Computed values

[PBEsol] orthorhombic InS [Pnnm]: volume = 22.9 Å^3/atom; vs experimental value: volume 23.29 Å³/atom (diffraction)
[vdW-DF-C09] In2GaAs3 (indium gallium arsenide) [Cc], (010) face, thickness t = 19.0 Å: ionization potential (IP) = 4.88 eV
[SevenNet-0 (machine-learned potential)] Ag2CuSn intermetallic [Pmn21]: GH = 11.98 GPa, Young's modulus (Voigt–Reuss–Hill average) = 34.36 GPa
[r2SCAN] TiP-type ZrAs, lead at the arsenic position (site 2 of 2), site fraction 1/16 (remark: doubtful: it includes the strain energy of another functional's geometry): substitution energy = 2.36 eV
[LAK] Mg3Cd2ZnSe6 (magnesium cadmium zinc selenide) [Cm], phosphorus at the selenium position (site 5 of 6), 16.7% P substitution (remark: doubtful: the moment doesn't fit the electron count, so bands are partly filled on this k-mesh): total magnetization of the cell = 0.583 Bohr magnetons, largest single-site spin moment (m_max) = 0.179 Bohr magnetons
[PBE] Ge4SiC [P3m1], neutral silicon on the germanium site (site 3 of 4), relative to the pure elements, supercell of 24 atoms: defect formation enthalpy ΔHf = -0.08 eV
[r2SCAN+D3(BJ)-ATM] NaNbO3 (sodium niobium oxide) [R3c], fluorine at the oxygen position, site fraction 1/18 (remark: doubtful): total magnetization of the cell = 0.250 Bohr magnetons, largest single-site spin moment (m_max) = 0.050 Bohr magnetons
[HSE06] Ge [P43212] (remark: doubtful: the step to a band edge, which was taken from another method's bands, may not hold here): calculated Eg = 0.75 eV
[PBE] IrPtO4 [P-421m] (remark: without LO-TO splitting): highest-frequency Γ mode without LO–TO splitting = 728 cm^-1
[PBEsol] (110) ordered Zr0.5Ti0.5Si2 surface [F222], thickness t = 8.5 Å: average nearest-neighbor distance ⟨dNN⟩ = 2.538 Å, film thickness (nucleus to nucleus) = 7.579 Å, shortest interatomic contact = 2.452 Å
[PBE+D3(BJ)] In3Se2S [Cm]: effective mass of electrons = 0.10 m_0
[PBEsol] NbMoB4 (niobium molybdenum boride) [P6/mmm]: K0 = 312 GPa